crystal	symmetry	theory	remark	result	lab value
KAs2	C2/m	hybrid DFT (HSE06)	-	theoretical least direct gap 1.19 eV; theoretical band gap with spin-orbit coupling 1.09 eV	-
BaCdGeSe4	Ama2	r²SCAN+rVV10	-	theoretical least direct gap 1.93 eV	-
UP2O6F2	P-3m1, trigonal	hybrid DFT (HSE06)	-	theoretical least direct gap 3.53 eV	-
Sn4O(PO4)2	P2_1/c, monoclinic	hybrid DFT (HSE06)	-	theoretical least direct gap 4.17 eV; theoretical band gap with spin-orbit coupling 4.10 eV; theoretical least direct gap with spin-orbit coupling 4.15 eV	-
CsK3Bi2O5	Cm, monoclinic	DFT (r2SCAN)	-	theoretical least direct gap 3.49 eV; theoretical band gap with spin-orbit coupling 3.12 eV	-
Rb4AgBr5	I4	hybrid DFT (HSE06)	-	theoretical least direct gap 4.21 eV; theoretical band gap with spin-orbit coupling 4.18 eV	-
BaIr4S8	C2/m, monoclinic	hybrid DFT (HSE06)	-	theoretical least direct gap 1.78 eV; theoretical band gap with spin-orbit coupling 1.61 eV; theoretical least direct gap with spin-orbit coupling 1.69 eV	-
tavorite Li2FeV(PO4)2F2	-	hybrid DFT (HSE06)	-	theoretical least direct gap 2.81 eV	-
C13H7ClN2O2	P-1, triclinic	r²SCAN+rVV10	-	theoretical least direct gap 2.67 eV	-
C2H5NS	P2_1/c, monoclinic	hybrid DFT (HSE06)	-	theoretical least direct gap 3.83 eV; theoretical band gap with spin-orbit coupling 3.78 eV	-
RbCdVF6	Imma, orthorhombic	hybrid DFT (HSE06)	-	theoretical least direct gap 3.63 eV	-
BeInF5	C2/c	DFT (r2SCAN)	-	theoretical least direct gap 6.15 eV	-
RbLiMnSe2	I-4m2, tetragonal	hybrid DFT (HSE06)	-	theoretical least direct gap 3.47 eV	-
K3Na2I3Br2	I4/mmm	hybrid DFT (HSE06)	-	theoretical least direct gap 4.46 eV; theoretical band gap with spin-orbit coupling 4.13 eV; theoretical least direct gap with spin-orbit coupling 4.13 eV	-
gamma-NaAsSe2	-	hybrid DFT (HSE06)	-	theoretical least direct gap 1.80 eV; theoretical band gap with spin-orbit coupling 1.76 eV	band gap = 1.87 eV (gamma, monoclinic Pc, powder, 300 K, diffuse reflectance), band gap = 1.75 eV (powder, optical absorption edge)
Ba2CuSb2	C2/m	hybrid DFT (HSE06)	-	theoretical least direct gap 0.20 eV; theoretical band gap with spin-orbit coupling 0.12 eV; theoretical least direct gap with spin-orbit coupling 0.18 eV	-
AgHg2GaS4	I-42m	hybrid DFT (HSE06)	-	theoretical least direct gap 1.19 eV; theoretical band gap with spin-orbit coupling 1.18 eV; theoretical least direct gap with spin-orbit coupling 1.18 eV	-
Na2NdBiTe4	P2/m, monoclinic	hybrid DFT (HSE06)	4f levels left out	theoretical least direct gap 2.06 eV; theoretical band gap with spin-orbit coupling 1.27 eV; theoretical least direct gap with spin-orbit coupling 1.45 eV	-
RbAg2FeF8	P-1, triclinic	hybrid DFT (HSE06)	-	theoretical least direct gap 2.90 eV	-
PbBi2Fe2TiO9	Cmm2, orthorhombic	hybrid DFT (HSE06)	-	theoretical least direct gap 3.53 eV; theoretical band gap with spin-orbit coupling 2.71 eV	-
Ca2YPaN4	P2/m	hybrid DFT (HSE06)	-	theoretical least direct gap 2.35 eV; theoretical band gap with spin-orbit coupling 2.13 eV; theoretical least direct gap with spin-orbit coupling 2.22 eV	-
RaGd2PtO5	P4/mbm, tetragonal	hybrid DFT (HSE06)	-	theoretical least direct gap 4.12 eV; theoretical band gap with spin-orbit coupling 3.92 eV	-
Rb4Pa3Si4O17	C2/m, monoclinic	hybrid DFT (HSE06)	-	theoretical least direct gap 0.45 eV	-
Tl2ThAs2O6	C2/m, monoclinic	hybrid DFT (HSE06)	-	theoretical least direct gap 3.62 eV; theoretical band gap with spin-orbit coupling 3.27 eV; theoretical least direct gap with spin-orbit coupling 3.45 eV	-